When the (0 1 0) orthorhombic Pb$_5$S$_2$SeTe$_2$ surface (space group Imm2) (12.4 Å thin film) is calculated with DFT (PBEsol), the ionization energy is 4.49 eV.
When YScVAsO8 (space group I-4m2) is calculated with DFT (PBEsol), the m$_e$* is 2.27 m0.
We ran hybrid DFT (HSE06) on the (10$\bar{1}$1) hexagonal Ge$_6$Ni$_6$Y surface (space group P6/mmm) (3.8 Å thin film) and found that its calculated band gap is 0.00 eV.
When the (1 0 0) tetragonal As$_2$CuPd$_7$ surface (space group I4/mmm) (4.0 Å thin film) is calculated with optB88-vdW, the work function is 4.71 eV.
When the (110) surface of WMn2Si (space group Fm-3m) (6.1 Å film) is calculated with DFT (PBEsol), the magnetic moment per atom is 0.34 μB/atom.
We ran DFT (PBEsol) on tetragonal Mn$_3$Si$_4$ (space group I4/mmm) and found that its density of states N(E) averaged over approximately E$_F$ ± 0.2 eV is 0.639 states/eV per atom, its Hill shear modulus is 107.4 GPa, its isotropic Young's modulus in the Voigt–Reuss–Hill (VRH) scheme is 278.6 GPa, its elastic modulus C$_{11}$ is 371.0 GPa, its elastic modulus C$_{12}$ is 161.1 GPa and its elastic modulus C$_{13}$ is 141.4 GPa.
We ran DFT (PBEsol) on As substituting for Pd in PdAl (space group P213) (1 in 16) and found that its density of states N(E) averaged over approximately E$_F$ ± 0.4 eV is 0.224 states/eV per atom.
When the (11$\bar{2}$0) trigonal BaLi$_2$Sb$_2$Sr surface (space group P$\bar{3}$m1) (12.1 Å thin film) is calculated with hybrid DFT (HSE06), the γ$_{surf}$ is 0.61 J/m^2.
We ran DFT (r2SCAN) on Cl substituting for S (site 4 of 4) in Pb6SnS7 (space group Immm) (1 in 14) and found that its unit-cell parameter a is 4.255 angstrom, its lattice parameter b is 5.980 angstrom, its c is 29.37 angstrom, its average distance from the impurity site to the 6 nearest atoms is 3.129 angstrom and its lattice volume change on a per-atom basis is 1.201 %.
Experiment gives undoped Bi2Se2Te (alloy, R-3m) a band gap of 0.25 eV (ARPES at 10-80 K). We ran HSE06+D3 on the point defect Lu$_\text{Bi}$ in tetradymite-type Bi$_2$Se$_2$Te (7.14% Lu substitution) and found that its calculated widest DOS gap near the Fermi level E$_F$ is 1.607 eV and its calculated gap between the highest occupied and lowest unoccupied levels is 1.607 eV.
We ran MACE-MPA-0+D3(BJ) (machine-learned potential) on a neutral Mn vacancy in TaMnFeSn (space group F-43m) (32-atom cell, from the pure elements) (remark: doubtful: the cells may differ in a second way, such as a distortion that only some of them made, so their differences needn't come from the stated change) and found that its formation energy is 0.41 eV.
When the point defect V$_\text{Te}^{0}$ (site 3 of 3) in monoclinic SeSn$_4$Te$_3$ (space group P2/c) (32-atom simulation cell, with respect to the elemental phases) is calculated with DFT (r2SCAN) (remark: doubtful), the formation energy is 1.40 eV.
We ran DFT (PBEsol) on tetragonal CoHfIn$_5$ (space group P4/mmm) and found that its density of states N(E) averaged over approximately E$_F$ ± 0.4 eV is 0.479 states/eV per atom.
We ran DFT (r2SCAN) on tetragonal Ag$_2$Hf$_5$Ta (space group P$\bar{4}$m2) and found that its mass per unit volume is 13.43 g cm⁻³, its average distance from each atom to its closest neighbor is 2.772 angstrom, its unit-cell parameter a is 5.433 angstrom, its c is 5.401 angstrom, its average distance from Ta to its 14 nearest neighbors is 3.143 angstrom and its average distance from Hf to its 14 nearest neighbors is 3.153 angstrom.
We ran r2SCAN+D3(BJ) on the (1 0 0) surface plane of tetragonal vanadium monoxide (VO) (space group P4/nmm) (9.8 Å thin film) and found that its density of states N(E) averaged over approximately E$_F$ ± 0.2 eV is 0.287 states/eV per atom.
We ran HISS on the (10-11) surface of Li2CaAg2As2 (space group R-3m) (3.7 Å film) (remark: doubtful: it includes the strain energy of another functional's geometry) and found that its γ$_{surf}$ is 0.91 J/m^2.
When the point defect Ge$_\text{Sb}$ (site 1 of 3) in monoclinic As$_2$Ga$_7$P$_2$Sb$_3$ (space group Cm) (1 out of 9) is calculated with PET-OMAD-S (machine-learned potential), the substitution energy E$_{sub}$ is 0.28 eV.
We ran mBEEF on the point defect V$_\text{P}^{0}$ in monoclinic CrO$_5$P (space group Cc) (28-atom supercell) and found that its calculated widest DOS gap near the Fermi level E$_F$ is 1.041 eV and its calculated gap between the highest occupied and lowest unoccupied levels is 0.534 eV.
When the point defect As$_\text{Se}$ in monoclinic GaKSe$_2$ (space group C2/c) (1 out of 16) is calculated with DFT (LDA), the calculated widest DOS gap near the Fermi level E$_F$ is 1.540 eV and the calculated gap between the highest occupied and lowest unoccupied levels is 0.291 eV.
When tetragonal Bi$_2$LaPd (space group P4/nmm) is calculated with hybrid DFT (HSE06), the calculated band gap is 0.00 eV.
We ran hybrid DFT (HSE06) on monoclinic Al$_3$MgSb$_3$Te$_3$Zn$_2$ (space group Cm) and found that its E$_f$ is -0.50 eV atom⁻¹.
We ran DFT (r2SCAN) on the point defect Bi$_\text{Te}$ (next to 2 V and 1 Zr) in a sheet of S$_4$Te$_2$VZr$_2$ (1 out of 6) (remark: doubtful) and found that its work function is 5.60 eV.
We ran hybrid DFT (HSE06) on LaIrNi2 (space group R3m) (remark: doubtful: it includes the strain energy of another functional's geometry) and found that its E$_f$ is -0.35 eV atom⁻¹.
When Ti6Ga2C (space group Fm-3m) is calculated with DFT (r2SCAN), the magnetic moment per atom is 0.28 μB/atom.